Computed values

GGA-PBEsol gives PbSn2Se3 [P-3m1] (-3% uniaxial strain along [0001]) a lattice constant a of 4.283 Å, a lattice constant c of 10.10 Å, a density of 7.055 g/cm³, a mean distance to the nearest neighbour of 2.981 Å, a shortest distance from Se to its first shell of neighbours of 2.970 Å and a longest distance from Se to its first shell of neighbours of 3.033 Å.
PBE+D3(BJ) gives WMo3S8 [Cm] a lattice constant a of 24.10 Å, a lattice constant b of 3.155 Å, a lattice constant c of 5.464 Å, a density of 5.838 g/cm³, a mean distance to the nearest neighbour of 2.401 Å and a β of the conventional cell of 94.33 °.
Experiment gives TiSi2 (Fddd) a = 4.8, b = 8.27, c = 8.55 Å (quoted from Rosenkranz and Frommeyer, on the paper's own axes). Experiment gives unstrained TiSi2 (C54, Fddd) a density of 4.04 g/cm³. GGA-PBE gives C54 TiSi2 [Fddd] (-1.2% biaxial strain in the (001) plane) a lattice constant a of 4.746 Å, a lattice constant b of 8.166 Å, a lattice constant c of 8.598 Å, a density of 4.148 g/cm³, a mean distance to the nearest neighbour of 2.539 Å and a shortest distance from Ti to its first shell of neighbours of 2.557 Å.
GGA-PBEsol gives SnSi5Ge6 [C2] a lattice constant a of 12.61 Å, a lattice constant b of 5.643 Å, a lattice constant c of 7.982 Å, a density of 4.284 g/cm³, a mean distance to the nearest neighbour of 2.419 Å and a β of the conventional cell of 108.4 °.
GGA-PBE gives Al$_{4}$Ni$_{2}$CoRu [R$\bar{3}$m, no. 166] (biaxially strained by +1.6% in the (0001) plane) a lattice constant a of 4.187 Å, a lattice constant c of 20.09 Å, a density of 6.292 g/cm³, a mean distance to the nearest neighbour of 2.484 Å, a shortest distance from Ru to its first shell of neighbours of 2.551 Å and a longest distance from Ru to its first shell of neighbours of 2.570 Å.
r²SCAN gives Ba3SrH6N2Se12 [P-6] a lattice constant a of 8.554 Å, a lattice constant c of 9.091 Å, a density of 4.270 g/cm³, a mean distance to the nearest neighbour of 1.907 Å, a shortest distance from Ba to its first shell of neighbours of 3.361 Å and a longest distance from Ba to its first shell of neighbours of 3.798 Å.
PBE+D3(BJ) gives BiSbSeTe$_{2}$ [Cm, no. 8] (biaxially strained by +1% in the (001) plane) a lattice constant a of 20.12 Å, a lattice constant b of 4.291 Å, a lattice constant c of 7.288 Å, a density of 7.096 g/cm³, a mean distance to the nearest neighbour of 2.935 Å and a shortest distance from Se to its first shell of neighbours of 2.786 Å.
GGA-PBEsol gives CoNi3Si8 [C2/m] (+1% biaxial strain in the (100) plane) a lattice constant a of 12.49 Å, a lattice constant b of 3.831 Å, a lattice constant c of 6.611 Å, a density of 4.904 g/cm³, a mean distance to the nearest neighbour of 2.308 Å and a shortest distance from Ni to its first shell of neighbours of 2.301 Å.